According to DFT (PBEsol), BeHgZn2S4 (#160) has a bulk modulus of 75 GPa.
At the AM05 level, Pb5SnS5Se (#156) (+3.6% biaxial strain in the (0001) plane) shows a volume of 26.7 Å³ per atom.
According to DFT (PBEsol), Sc3NiCu2 (#65) (at 4 GPa) (remark: without LO-TO splitting) has a highest zone-center phonon of 253 cm⁻¹.
According to r2SCAN meta-GGA, TaNi2Al (#123) (remark: without LO-TO splitting) has a highest zone-center phonon of 326 cm⁻¹.
According to DFT-LDA, MnFe7N2 (#139) (remark: doubtful: it includes the strain energy of another functional's geometry) has an energy of mixing from Mn4N and Fe4N in the Pm-3m structure of -7.809 meV/atom.
At the DFT-LDA level, CaAu2Si2 (#139) shows a volume of 18.2 Å³ per atom. In the lab, it shows a volume of 18.70 Å³/atom (diffraction).
At the DFT-LDA level, V7Pt (#229) shows a density of states within about 0.2 eV of the Fermi level of 0.839 states/eV per atom.
According to HSE12s, β-tin (#141) (-1.2% uniaxial strain along [100]) (remark: doubtful) has an energy relative to the unstrained cell of 0.854 meV/atom.